First-principles data

MACE-MPA-0 (machine-learned potential) gives WSiC2 (space group P63mc) (-4.5% uniaxial deformation along [0001]) an atomic volume of 12 Å3/atom.
r²SCAN gives La2CoTiO6 (space group Fm-3m) (remark: not the ground state) a magnetic moment of 0.3 μB per atom.
PBE+D3(BJ) gives SnSSe (space group C2/m) a unit cell dimension a of 13.46 Å, a b-axis length of 3.752 Å, a lattice constant c of 6.480 Å, a calculated density of 5.279 g/cm3, a mean NN distance of 2.632 Å and a lattice angle β of the conventional cell of 118.0 °.
GGA-PBEsol predicts that CuMnSb (space group I-4m2) (-2% uniaxial deformation along [001]) has a mean ε_trans of 0.741 %.
HSE predicts that In4TeSeS2 (space group P3m1) has a calculated electronic band gap of 1.0 eV.
GGA-PBEsol predicts that α-Li3N (-0.5% uniaxial deformation along [0001]) has a static k value of 11. In experiments on unstrained Li3N (P6/mmm), the static permittivity is 6 (along c, infrared reflectivity).
GGA-PBE gives hcp Mg (space group P63/mmc) an atomic volume of 23 Å3/atom. As measured, it has a volume of 23.79 Å³/atom (diffraction).
GGA-PBEsol predicts that MgZnGe2O6 (space group C2/c) (remark: without LO-TO splitting) has a top zone-centre optical mode of 811 cm⁻¹.